Computed values

1. Ba1 F4 Fe1 (space group No. 36): BLYP calculated direct band gap 0.51 eV
2. In1 P2 Se6 Tl1 (space group No. 2): LAK atomic volume 29.3 A^3/atom; vs expt.: volume 26.06 Å³/atom (175 K, diffraction)